| Formula | Symmetry | Case | expt. | Method | Remark | Result |
|---|---|---|---|---|---|---|
| (100)-oriented Ba<sub>8</sub>Mg surface | I4/mmm | film thickness 14.2 Å | - | DFT (PBEsol) | - | average DOS within approximately ±0.2 eV of the Fermi level 1.496 states/eV per atom |
| (010)-oriented FeRhS<sub>4</sub> surface | P2<sub>1</sub>/c | film thickness 11.0 Å | - | HSE06 hybrid DFT | doubtful: it includes the strain energy of another functional's geometry | specific surface energy 0.2 J/m^2 |
| (110)-oriented MgHfCuZn surface | F-43m | film thickness 9.0 Å | - | mBEEF | doubtful: it includes the strain energy of another functional's geometry | specific surface energy 1.5 J/m^2 |
| Ga3AlPSb3 | P3m1 | (11-20) surface, 10.5 Å film | - | BEEF-vdW | - | IP 5.0 eV |
| (100)-oriented InNiO<sub>3</sub> surface | Pnma | film thickness 10.6 Å | - | r2SCAN+rVV10 | - | average DOS within approximately ±0.2 eV of the Fermi level 0.162 states/eV per atom; spin polarization near the Fermi level 98.52 %; maximum atom-resolved spin moment 0.980 μB |
| Ni3Pd2Ag3 | C2 | - | - | EAM (force field) | - | bulk modulus B<sub>0</sub> 145 GPa |
| Ni<sub>3</sub>Sb<sub>2</sub>As<sub>2</sub> | P2<sub>1</sub>/c | Co<sub>Ni</sub> center (8-fold site), site fraction 1/12 | - | DFT (PBEsol) | - | average DOS within approximately ±0.4 eV of the Fermi level 0.521 states/eV per atom |
| (110)-oriented SrCaPtAu surface | F-43m | film thickness 5.1 Å | - | r2SCAN meta-GGA | doubtful | average DOS within approximately ±0.2 eV of the Fermi level 0.428 states/eV per atom |
| Cr3AgO8 | P-1 | - | - | r2SCANh | - | theoretical largest energy gap near the Fermi level 1.906 eV; theoretical HOMO-LUMO gap 1.906 eV; maximum atom-resolved spin moment 2.496 μB |
| (001)-oriented magnesium germanium nitride surface | P2<sub>1</sub>/c | film thickness 8.3 Å | - | HSE12 | doubtful: it includes the strain energy of another functional's geometry | specific surface energy 2.1 J/m^2 |
| (100)-oriented Mg<sub>2</sub>CdZn<sub>2</sub>Se<sub>5</sub> surface | I-4m2 | film thickness 4.1 Å | - | DFT (PBEsol) | - | conduction band minimum below the vacuum level 3.6 eV |
| (10-10)-oriented Ti<sub>3</sub>Ni<sub>3</sub>GeSi<sub>2</sub> surface | P-62m | film thickness 21.0 Å | - | DFT-LDA | - | average DOS within approximately ±0.2 eV of the Fermi level 0.712 states/eV per atom |
| BaSr<sub>2</sub>Nb<sub>2</sub>O<sub>8</sub> | R3m | - | - | r2SCAN meta-GGA | - | E<sub>form</sub> -3.2 eV atom⁻¹ |
| La<sub>3</sub>NiSn | P6<sub>3</sub>/mmc | Cd<sub>Sn</sub> center, site fraction 1/6 | - | r2SCAN meta-GGA | - | average DOS within approximately ±0.4 eV of the Fermi level 0.998 states/eV per atom |
| (100)-oriented LaCuAuGe<sub>2</sub> surface | I-4m2 | film thickness 4.3 Å | - | HSE06 hybrid DFT | doubtful: it includes the strain energy of another functional's geometry | specific surface energy 1.2 J/m^2 |
| 4H-metallic silver | P6<sub>3</sub>/mmc | - | volume = 18.04 Å³/atom (diffraction) | r2SCAN+D3(BJ) | - | volume per atom 17 Å3/atom |
| (110)-oriented Pd<sub>3</sub>In<sub>2</sub>Sb surface | Cmcm | film thickness 12.2 Å | - | DFT-LDA | doubtful: it includes the strain energy of another functional's geometry | specific surface energy 1.1 J/m^2 |
| SrCuMnSe<sub>3</sub> | P2<sub>1</sub>/m | - | - | BEEF-vdW | - | net spin moment 0.7 Bohr magnetons per atom |
| HfTiTe<sub>4</sub> | P2/m | In<sub>Hf</sub> center, site fraction 1/4 | - | r2SCAN+rVV10 | - | average DOS within approximately ±0.4 eV of the Fermi level 0.341 states/eV per atom |
| VCo3Ga2 | P4/mmm | (101) surface, 10.4 Å film | - | DFT (PBEsol) | - | workfunction 4.3 eV |
| SrMgAu2Ga2 | P-3m1 | (10-10) surface, 7.7 Å film | - | DFT (PBEsol) | - | specific surface energy 1.0 J/m^2 |
| Ti<sub>3</sub>InN | Cmmm | v<sub>N</sub><sup>0</sup> center, supercell size: 30 atoms, reference: pure elements | - | PET-MAD-S 1.6 (machine-learned potential) | - | energy of formation 5.0 eV |
| (11-20)-oriented BaSrPdAl surface | R3m | film thickness 8.8 Å | - | v2-sregTM | - | workfunction 2.8 eV |
| Fr2SnI4 | I4/mmm | - | - | DFT (PBEsol) | - | Debye temperature from elastic constants 89.47 K |